Simulation summary

Crystal	Space group	System	Theory	Result	observed
B4 Re1 U1	Cmmm	-	r²SCAN	magnetic moment 0.00 μB/atom	-
Sb2S3	P21/m	-	r2SCAN+rVV10	formation energy -0.29 eV/atom	Sb2S3 (amorphous, orange): formation enthalpy = -36 kcal/mol (298 K)
Mn6Fe3Ga	I41md	-	r²SCAN	formation energy 0.00 eV/atom	-
Hf6IrPbBi	P-6	-	r²SCAN	magnetic moment 0.00 μB/atom	-
N2 W1 Zn1	P6$_{3}$/mmc	-	r²SCAN	density 11.71 g/cm³; energy above competing phases 35 meV/atom; cohesive energy 5.17 eV/atom	-
Sr3Si2O7	I4/mmm	-	GGA-PBE	volume 11.4 Å³/atom	-
Cu2 Li1 O2	C2/m	-	r²SCAN	theoretical band gap 0.74 eV	-
BaLaIn4	Pmma	-	r²SCAN	largest atomic moment 0.23 μB; magnetisation 0.05 T; size of the spin polarisation at Fermi level 16 %; lead of parallel spins over the best other order 11 meV per magnetic atom	-
As2 Cl9 Tl3	P$\bar{3}$m1	-	r2SCAN+rVV10	magnetic moment 0.00 μB/atom	-
Be3 Ge1 V2	P6$_{3}$/mmc	-	r²SCAN	magnetic moment 0.00 μB/atom	-
Br1 Cl5 Pd3	Cm	-	r2SCAN+rVV10	density 4.53 g/cm³; energy above competing phases 41 meV/atom; cohesive energy 2.99 eV/atom	-
AsClF6	P1	-	r2SCAN+D4	formation energy -1.77 eV/atom	-
B2 Co1 Fe3	Fmm2	double counting: fixed, kelvin: 600	PBEsol+DMFT at 600 K with a fixed double counting	magnetic ions' share of the states at the poorer edge of the gap by DMFT, taken as 0 if there is no gap or a wide band sets it 0.0 %	-
Co1 Li2 O4 Zr1	I$\bar{4}$m2	-	r2SCAN+U	largest atomic moment 2.58 μB; magnetisation 0.00 T; lead of parallel spins over the best other order -62 meV per magnetic atom	-
K1 La1 Te2	R$\bar{3}$m	-	r²SCAN	volume 39.3 Å³/atom	volume = 38.36 Å³/atom (diffraction)
Li2CO3	C2221	start: r²SCAN	G0W0@r2SCAN	least direct gap by G0W0 from r2SCAN 9.86 eV; excess of the least direct gap over the band gap by G0W0 from r2SCAN 0.45 eV	Li2CO3 (C2/c): optical gap = 7.5 eV (roughly, between 7.1 and 7.6 eV by the onset's assumed shape, at 295 K, by reflection electron energy loss spectroscopy)
B2 Mg3 N4	Ibam	-	DD-r2SCANH	excess of the least direct gap over the band gap by DD-r2SCANH 0.10 eV	-
Be1 Cu1 In1 S3	Cc	-	an optimally tuned hybrid (PBE-based, with a spin-orbit correction)	theoretical excess of the least direct gap over the band gap, by the optimally tuned hybrid 0.00 eV	-
Na1 Ni3 O6	C2/m	-	r²SCAN	magnetic moment 0.30 μB/atom	-
Cd5 La1 Sb4	P$\bar{3}$m1	-	r²SCAN	formation energy -0.34 eV/atom	-
W2RuB2	Cmmm	-	r²SCAN	formation energy -0.25 eV/atom	-
RbLi2AsS4	I-42m	-	r2SCAN+rVV10	formation energy -0.99 eV/atom	-
Al2 Li1 Rb1 Se4	Cc	-	PBE0	theoretical band gap 4.54 eV	-
F6 Pb2 Sn1	Cmcm	-	GGA-PBE	formation energy -2.32 eV/atom	-